Computed values

## tetragonal Ge1 Hg2 Se4 (I4̄)
RPBE results
calculated VBM–CBM gap: 0.5 eV
measured: band gap = 1.17 eV (low-temperature tetragonal)

## tetragonal Pb₂MgMoO₆ (lead magnesium molybdenum oxide) (I4/m), biaxially strained by -2% in the (001) plane
DFT-PBE results
directionally averaged hole effective mass (harmonic mean): 0.478 mₑ
strain-induced change in total energy: 6.150 meV atom⁻¹
mean in-plane stress σ_∥ (positive = tensile): -3.690 GPa

## orthorhombic ordered TiSi₀.₇₅Ge₀.₂₅ (Fmmm)
PET-OMat-S (machine-learned potential) results
cell volume per atom: 15 A^3/atom

## trigonal BaGa₂H₂ (barium gallium hydride) (P3̄m1)
SCAN results
cell volume per atom: 18 A^3/atom
measured: volume = 17.40 Å³/atom (diffraction)

## monoclinic Ba1 O12 P4 Sr1 (P2/m)
DFT-PBEsol results
a-axis length: 4.585 angstrom
lattice parameter b: 7.944 angstrom
lattice constant c: 5.652 angstrom
calculated density: 4.362 g/cm3
mean nearest-neighbour (NN) spacing: 1.812 angstrom
lattice angle β of the conventional cell: 90.13 degrees

## orthorhombic intermetallic MnCoPt₂ (Pmmm), -2.4% axial strain in the [100] direction
PET-OMat-S (machine-learned potential) results
strain-induced change in total energy: 11.79 meV atom⁻¹
uniaxial stress (tension positive): -12.72 GPa

## trigonal C1 N1 Ta4 (P312), biaxially strained by +1.6% in the (112̄0) plane
PET-MAD-S 1.6 (machine-learned potential) results
cell volume per atom: 14 A^3/atom

## trigonal ordered ZnS₀.₈₇₅Se₀.₁₂₅ (P3m1)
DFT-PBEsol results
a-axis length: 3.811 angstrom
lattice constant c: 24.97 angstrom
calculated density: 4.371 g/cm3
mean nearest-neighbour (NN) spacing: 2.327 angstrom